Computed values

We ran DFT-PBE on MnSn (space group P63/mmc) and found that its magnetic moment is 0.0 Bohr magnetons per atom.
When FeO (space group C2/m, #12) is calculated with r2SCANh, the maximum on-site magnetic moment is 3.77 Bohr magnetons, the saturation magnetisation μ_0M_s is 0.28 T and the ferromagnetic stabilization energy relative to the lowest competing magnetic order is -81 meV per magnetic atom. When FeO (Fm-3m) is measured, the ordered moment is 4.03 μB (for Fe, for the composition Fe₀.₉₉O, at 8 K, by neutron diffraction, on a powder).
When Co3ReO6 (space group P-1, #2) is calculated with r2SCAN+U, the heat of formation is -1.4 eV atom⁻¹.
We ran DFT-r2SCAN on NdCoGe (space group P4/nmm) and found that its mass per unit volume is 7.58 g cm⁻³, its decomposition energy (negative if stable) is 27 meV atom⁻¹ and its Fermi-level density of states is 0.37 per eV per atom.
We ran DFT-r2SCAN on Cs2CdF4 (space group I4/mmm, #139) and found that its calculated band gap is 4.9 eV.
When orthorhombic LiGaS2 is calculated with r2SCAN+D4, the heat of formation is -1.2 eV atom⁻¹.
We ran DFT-HSE06 on BiCuS2 (space group P-3m1, #164) and found that its calculated minimum direct energy gap is 0.42 eV. Experiment gives BiCuS2 (Pnma) a band gap of 1.65 eV (approximate value).
We ran DFT-r2SCAN on CsSr2ReO6 (space group C2/m, #12) and found that its heat of formation is -2.5 eV atom⁻¹.